HfTe₂ in P-3m1, #164, at 6 GPa by r²SCAN+rVV10 → density of states within about 0.2 eV of the Fermi level 0.246 states/eV per atom, mean Fermi velocity 5.469 10⁵ m/s
2H-AgInO₂ in P6₃/mmc, #194, (0001) in-plane biaxial strain of -3% by LDA → volume 13.7 Å³ per atom; vs observed: unstrained AgInO2 (R-3m): volume 14.63 Å³/atom (diffraction)
KNbO3 in Pm-3m, +2% biaxial strain in the (001) plane by MACE-MPA-0 (machine-learned potential) → energy relative to the unstrained cell 11.82 meV/atom, mean in-plane stress, positive in tension 6.808 GPa
Al2NP in R3m by PET-OMat-S+D3(BJ) (machine-learned potential) → elastic constant C44 52.63 GPa
body-centered cubic Ni by SCAN → density of states within about 0.2 eV of the Fermi level 0.992 states/eV per atom, mean Fermi velocity 4.324 10⁵ m/s, spin polarisation near the Fermi level -69.53 %, largest spin moment on one atom 0.752 μB, energy relative to the fcc structure 138.1 meV/atom; vs observed: Ni (fcc, Fm-3m): ordered moment 0.6 μB (for Ni, 0 K, neutron diffraction)
Hg₅S₃Se₂ in R3m, #160 by r²SCAN → formation energy -0.21 eV per atom
Be₃La₂P₄ in P-6m2, #187 by PET-OMAD-S (machine-learned potential) → bulk modulus 59 GPa
hcp Ti, at 12 GPa by GFN1-xTB (tight binding) → volume 17.1 Å³ per atom; vs observed: Ti (P63/mmc) at ambient pressure: volume 17.64 Å³/atom (diffraction)
rutile HfO2 in P42/mnm by LDA → energy relative to the P21/c structure 88.24 meV/atom
Mg₂GeSiN₄ in Pc, #7, uniaxially strained by +1.5% along [001] by LDA → computed smallest direct gap 3.428 eV
SnBi in I-4m2, #119, (100) in-plane biaxial strain of +2.4% by GGA-PBEsol (remark: without LO-TO splitting) → highest zone-center phonon 92 cm⁻¹
InGaP₂ in P3m1, #156, (0001) in-plane biaxial strain of +2.4% by GW (G0W0@LDA) → computed smallest direct gap 0.971 eV; vs observed: unstrained Ga0.5In0.5P (alloy, F-43m): band gap 1.9 eV (298 K, direct, random alloy (disordered Ga/In))
Al₄P₃As in Amm2, #38 by WC → hole mass (harmonic mean over directions) 0.298 m_e
NbSiO₄ in Cmmm, #65 by GGA-PBE → bulk modulus 260 GPa
LiNbO3-type TiFeO₃ by revTPSS → magnetic moment 0.80 μB per atom
HfZrO₄ in P-4m2, #115, (001) in-plane biaxial strain of +2.4% by MACE-MPA-0 (machine-learned potential) → volume 12.0 Å³ per atom